DFT results

Within PBEsol, NbRuCoAl in P4mm is found to have a volume of 13.6 Å³ per atom.
Within PBE, HgP2 in P2_1/c is found to have a formation energy of 0.04 eV per atom.
Zr2Ag in I4/mmm (at 4.5 GPa) was studied in PBEsol, where its volume equals 19.8 Å³ per atom. Measurements on Zr2Ag (I4/mmm) at ambient pressure find a volume of 21.08 Å³/atom (diffraction).
Within PBE, Ti4InAlC2 in P-6m2 (+3% biaxial strain in the (0001) plane) is found to have a calculated band gap of 0.00 eV.
Within MACE-MPA-0 (machine-learned potential), HfNb2TiO8 in Cmm2 is found to have a lowest optical phonon at the zone centre (negative if imaginary) of 74.43 cm⁻¹.
Within PBE+D3(BJ), rhombohedral WS2 (-3.6% biaxial strain in the (0001) plane, other dimensions held) is found to have a calculated band gap of 0.89 eV. Experimentally, unstrained WS2 (3R, R3m) has an optical gap of 2.07 eV.
Rb2NbPAs in Immm was studied in SevenNet-0 (machine-learned potential), where its bulk modulus equals 36 GPa.
Within PBE, Al4PSb3 in Cmmm is found to have a density of states within about 0.2 eV of the Fermi level of 0.489 states/eV per atom.